[DFT-PBEsol] full-Heusler ZrCo2Ga, +2% biaxial strain in the (001) plane: atomic volume = 13.6 Å³ per atom
[DFT (LDA)] Nb7Si [No. 139]: atomic volume = 16.5 Å³ per atom
[MACE-MPA-0 (machine-learned potential)] TaIrCo2 [Amm2]: atomic volume = 13.3 Å³ per atom
[DFT (r2SCAN)] KBi2NbO6 [C2/m]: atomic volume = 15.7 Å³ per atom
[r2SCAN+D3(BJ)] C6H9N5Pd [No. 2], at 4 GPa: atomic volume = 8.3 Å³ per atom [measured: C6H9N5Pd (P-1) at ambient pressure: volume = 10.02 Å³/atom (150 K, diffraction)]
[BEEF-vdW] Sn2GeSi [No. 122]: atomic volume = 29.4 Å³ per atom
[SevenNet-0+D3(BJ) (machine-learned potential)] ZrTiPd2Si2 [No. 160]: atomic volume = 17.3 Å³ per atom
[EAM (force field)] TiPt9Cu2 [I4/mmm], I4/mmm order with 56% unlike pairs: atomic volume = 14.4 Å³ per atom
[DFT-PBEsol] CaCuOSe [No. 129]: atomic volume = 19.3 Å³ per atom
[DFT (r2SCAN)] Zr3HfCN3 [P4/mmm]: atomic volume = 12.2 Å³ per atom
[r2SCAN+D3(BJ)] PdO2F5 [No. 1]: atomic volume = 12.2 Å³ per atom
[DFT (r2SCAN)] MgCuSTe [No. 123]: atomic volume = 19.9 Å³ per atom